Simulation summary

monoclinic RbCsGe$_2$F$_6$ in Pm by DFT-PBEsol (remark: doubtful) -> effective mass of electrons 2.39 m_0
cubic Sc$_3$Sb in Pm-3n by r2SCAN+D3(BJ) -> average DOS within approximately ±0.2 eV of the Fermi level 1.140 states/eV per atom
cubic Sn$_2$FeMn in Fm-3m by DFT (r2SCAN) -> average DOS within approximately ±0.2 eV of the Fermi level 0.772 states/eV per atom, mean Fermi velocity ⟨v$_F$⟩ 5.049 10⁵ m/s, spin polarization near the Fermi level -54.97 %, maximum site-projected spin moment 4.036 μ_B
ScGaCu2O4 in P-3m1, 1 + 1 superlattice by DFT-PBEsol -> bulk elastic modulus 154 GPa
trigonal Ba$_2$H$_3$Br in P-3m1 by r2SCAN+D4 -> wavenumber of the lowest-lying optical phonon at the Brillouin zone centre (negative if imaginary) 71.09 cm⁻¹, average high-frequency dielectric constant 3.959, zero-frequency electronic refractive index (directional average) 1.990, optical anisotropy Δn (n$_e$ − n$_o$) -0.094
hexagonal SrHSI in P6$_3$mc by DFT-PBEsol -> effective mass of electrons 0.61 m_0
rhombohedral TlRbGe$_2$Cl$_6$ in R3 by DFT (r2SCAN) (remark: doubtful: it relaxed to a cell whose proportions differ from the given one's by over 8%) -> calculated bandgap 3.67 eV
cubic AgPdMg$_2$ in Fm-3m by DFT (r2SCAN) -> ΔE$_f$ -0.47 eV per atom
tetragonal ZrCaSb in P4/nmm by hybrid DFT (HSE06) -> bulk elastic modulus 64 GPa
Cd4STe3 in Amm2 by DFT (LDA) -> wavenumber of the lowest-lying optical phonon at the Brillouin zone centre (negative if imaginary) 25.44 cm⁻¹
rhombohedral MgSnSbBi in R3m by DFT (r2SCAN) -> ΔE$_f$ -0.06 eV per atom
Li1 N1 O3 in R-3c by DFT-PBEsol -> ΔE$_f$ -1.09 eV per atom; vs measured: formation enthalpy = -0.9995 eV/atom (298 K)
monoclinic Ti$_2$Cs$_2$O$_5$ in C2/m by r2SCAN+D3(BJ) (remark: doubtful) -> harmonic mean of the directional hole effective masses 4.306 m_0
cubic AlCu$_2$Mn in Fm-3m, in the MnNi$_2$Al lattice by DFT (r2SCAN) -> average DOS within approximately ±0.2 eV of the Fermi level 0.287 states/eV per atom, mean Fermi velocity ⟨v$_F$⟩ 8.610 10⁵ m/s, spin polarization near the Fermi level -2.62 %, maximum site-projected spin moment 3.689 μ_B; vs measured: unstrained AlCu2Mn (Fm-3m): ordered moment = 3.7 μB (for Mn, 77 K, neutron diffraction)
orthorhombic Cu$_2$Sn$_3$Al in Fmm2 by DFT (r2SCAN) -> largest Sn–ligand distance in the first coordination shell 3.507 Å
BiInO3 in R3c by r2SCAN50 -> calculated bandgap 7.62 eV
FrCsAgGaCl6 in F-43m by DFT-PBEsol -> calculated bandgap 0.74 eV
orthorhombic Al$_4$NiPt$_2$Co in Cmmm by DFT (r2SCAN) -> calculated bandgap 0.00 eV
orthorhombic AlAgTaTi in Pmmm by hybrid DFT (HSE06) -> cell volume per atom 16.6 A^3/atom
orthorhombic IrCoHf$_2$Zr$_2$Si$_4$ in C222 by DFT-PBEsol -> magnetization M 0.11 μB/atom
Hg5Se4Te in R3m, +2.4% uniaxial strain along [0001] by DFT (r2SCAN) (remark: without LO-TO splitting) -> highest optical phonon frequency at Γ 169 cm⁻¹
CoSn2 in I4/mcm by DFT (r2SCAN) -> ρ$_{0λ}$ along c 19.93 10⁻¹⁶ Ω m²
tetragonal Fe$_8$B$_3$C in P422 by DFT (LDA) -> magnetization M 1.18 μB/atom
2H-WS2 in P63/mmc, +2.25% shear strain between [0001] and [1-100] by HSE06+D3 -> wavenumber of the lowest-lying optical phonon at the Brillouin zone centre (negative if imaginary) 20.03 cm⁻¹